At the DFT (PBE) level, PtCoOSe (R3m) (-1.5% uniaxial strain parallel to [11-20]) shows a volume of 14 Å³/atom.
According to vdW-DF-C09, LaScB2O6 (R-3) (+1.5% uniaxial strain along [11-20], other dimensions held) (remark: doubtful) has a hole mass (harmonic mean over directions) of 1.820 m_e.
At the DFT (PBEsol) level, InGaO3 (R-3) (-1.6% uniaxial strain parallel to [1-100]) shows a calculated smallest direct gap of 1.593 eV. In experiments on unstrained InGaO3 (β-Ga2O3 type, C2/m), the band gap is 3.3 eV (approximate).
According to PET-OMat-S (machine-learned potential), TiRuFe2O6 (R3) has a bulk modulus of 188 GPa.
According to DFT (PBE), pyrite-type magnesium ditelluride (Pa-3) ((111) biaxial strain, ε = +0.75%) has a calculated smallest direct gap of 1.153 eV.
At the PW91 level, ruthenia (P42/mnm) (-0.5% uniaxial strain parallel to [001]) shows a volume of 11 Å³/atom. In the lab, unstrained RuO2 (P42/mnm) shows a volume of 10.45 Å³/atom (diffraction).
At the DFT (PBE) level, B2 nickel monoaluminide (Pm-3m) shows a density of states within about 0.2 eV of the Fermi level of 0.427 states/eV per atom.
According to r2SCAN meta-GGA, PtCdSi (F-43m) has a lattice constant a of 6.095 Å, a density of 9.844 g/cm³ and a mean distance to the nearest neighbour of 2.639 Å.
At the r2SCAN meta-GGA level, MnNi3O4 (P2/m) (+2% biaxial strain in the (001) plane) (remark: doubtful: differences from other cells or methods may come from unequal k-meshes, smearings or other settings) shows a largest spin moment on one atom of 3.962 μB.
At the RPBE level, L12 trinickel aluminide shows a density of states within about 0.2 eV of the Fermi level of 0.885 states/eV per atom, a mean Fermi velocity of 2.369 10⁵ m/s, a spin polarisation near the Fermi level of -50.40 % and a largest spin moment on one atom of 0.289 μB. Experiment gives Ni3Al (Pm-3m) an ordered moment of 0.075 μB (cubic Cu3Au type (L1_2), for Ni, magnetisation).
According to DFT-LDA, CuInW2O8 (P2) has a volume of 11 Å³/atom. In experiments on CuInW2O8 (C2/c), the volume is 11.68 Å³/atom (diffraction).
According to DFT (PBE), ordered Cd0.5Hg0.5Te (R3m) (+1.5% uniaxial strain parallel to [0001]) has a volume of 37 Å³/atom.
According to DFT-LDA, AlB2N2P (Amm2) has a calculated band gap of 0.8 eV.
According to GFN1-xTB (tight binding), ordered Sn0.125Si0.875C (P3m1) ([11-20]–[0001] shear strain: +2.25%) has a hole mass (harmonic mean over directions) of 1.230 m_e, an energy relative to the unstrained cell of 1.792 meV/atom and a shear stress of 2.215 GPa.
At the DFT (PBEsol) level, HgSiNP (P3m1) (+1.5% uniaxial strain along [11-20], other dimensions held) (remark: doubtful: the gap is so narrow that the bands may be crossed or inverted) shows a calculated smallest direct gap of 0.025 eV.
At the DFT (PBEsol) level, potassium trifluorostannate(II) (Pm-3m) shows a volume of 20 Å³/atom. Measurements on KSnF3 (P-1) find a volume of 19.00 Å³/atom (293 K, diffraction).
At the DFT (PBEsol) level, Pd4GeSi (Pmn21) (on the lattice of Ni4GeSi) shows a mean distance to the nearest neighbour of 2.309 Å and a mean distance from the Pd site to its 13 nearest neighbours of 2.558 Å.
According to DFT (PBE), ordered Sn0.75Si0.25O2 (R-3) (+1% uniaxial strain parallel to [11-20]) has an electron effective mass of 0.15 m_e.
According to DFT (PBE), HgZnGaSb2 (P2/m) (at 4 gigapascals) has a volume of 24 Å³/atom.
At the r2SCAN meta-GGA level, tetrairon mononitride (Pm-3m) shows a magnetic moment of 2.1 μB/atom. As measured, it has a saturation moment per atom of 1.78 μB (0 K, absolute saturation).
According to GLLB-SC, SnGeSi2O8 (P3) (under biaxial strain of +2.4% in the (0001) plane, other dimensions fixed) (remark: doubtful) has a hole mass (harmonic mean over directions) of 3.634 m_e.
According to DFT (PBE), Mg4SSeTe2 (Pm) (at 1.5 gigapascals) has a volume of 28 Å³/atom.
According to DFT-LDA, beta-Cu2HgI4 (I-42m) (-2.4% uniaxial strain along [110]) (remark: doubtful: the gap is so narrow that the bands may be inverted) has an electron effective mass of 0.09 m_e.
At the PET-OMat-S (machine-learned potential) level, Ti2VWMn4 (R-3m) (remark: without LO-TO splitting) shows a highest zone-center phonon of 293 cm-1.
At the HSE06@PBE level, zirconium(IV) selenide (Pca21) shows a calculated band gap of 1.4 eV. Experimentally, ZrSe2 (P-3m1) has a band gap of 1.2 eV.
According to PBE+U, BaSr2V2O6 (C2/m) has a lattice constant a of 21.27 Å, a lattice constant b of 3.911 Å, a lattice constant c of 4.111 Å and a β of the conventional cell of 101.1 °.
At the DFT (PBEsol) level, HgZnS2 (P3m1) (-3.6% biaxial strain in the (0001) plane) shows a lowest optical phonon at the zone centre (negative if imaginary) of 33.11 cm⁻¹.
According to DFT (PBEsol), a freestanding sheet of TaVSe2S2 (same cell size and shape as TaSnSe2S2) (remark: doubtful) has a work function of 5.3 eV.
At the PBE+U level, Sr2CoGaO5 (Fmmm) shows a lattice constant a of 7.641 Å, a lattice constant b of 8.231 Å and a lattice constant c of 15.85 Å.
According to MACE-MPA-0+D3(BJ) (machine-learned potential), ordered MoS1.75Se0.25 (P3m1) ((0001) biaxial strain, ε = -1%) has a volume of 18 Å³/atom.
According to SevenNet-l3i5 (machine-learned potential), SrAl2HfO6 (I-42m) (remark: without LO-TO splitting) has a highest zone-center phonon of 729 cm-1.
According to DFT (PBEsol), Cs2HgSe (Fm-3m) has a lowest optical phonon at the zone centre (negative if imaginary) of 37.80 cm⁻¹, a mean electronic relative permittivity of 6.720, a long-wavelength refractive index (mean over directions) of 2.592 and a birefringence (extraordinary less ordinary index) of 0.000.